[HSE06 hybrid DFT] C15 V2Ta, (111)-plane biaxial strain: +1.6%, cell clamped out of plane: computed band gap = 0.0 eV; vs expt.: unstrained V2Ta (C-15, Fd-3m): band gap 0 eV (a metal, no gap)
[ωB97X] Kr (P63/mmc, no. 194): computed band gap = 12.9 eV; vs expt.: Kr (solid): band gap 11.6 eV (ionization to conduction band bottom)
[LC-ωPBE] La2GeMoO8 (I-4, no. 82): computed band gap = 9.8 eV
[HISS] MoTiNb2 (Cmm2, no. 35): computed band gap = 0.0 eV
[HSE06 hybrid DFT] Zn3MgTe4 (P-43m, no. 215): computed band gap = 2.3 eV; vs expt.: Zn3MgTe4 (alloy, F-43m): band gap 2.4 eV (UV-vis-NIR transmittance)
[HSE06 hybrid DFT] Ga6PAs3Sb2 (P3m1, no. 156): computed band gap = 0.2 eV
[r2SCAN+D3(BJ)] NaAsS2 (Cc, no. 9): computed band gap = 1.8 eV; vs expt.: NaAsS2 (P21/c): band gap 2.23 eV
[HSE06 hybrid DFT] ZnTlF3 (Pm-3m, no. 221): computed band gap = 5.1 eV
[GW (G0W0@HSE06)] gamma-InSe, uniaxial strain ε = -2% along [1-100]: computed band gap = 1.7 eV; vs expt.: unstrained InSe (γ, R3m): band gap 1.25 eV (single crystal, 298 K, PL peak energy, exfoliated multilayer flake about 20 nm thick, photoluminescence)
[SCAN+rVV10] PbAg2SrCl6 (R-3, no. 148): computed band gap = 3.5 eV
[PBE0] Sn2Ge2STe3 (R3m), +3% biaxial strain in the (0001) plane: computed band gap = 1.3 eV
[OFR2] AlGa2Sb3 (I-4m2, no. 119), under uniaxial strain of +3.6% in the [100] direction, other dimensions fixed: computed band gap = 0.3 eV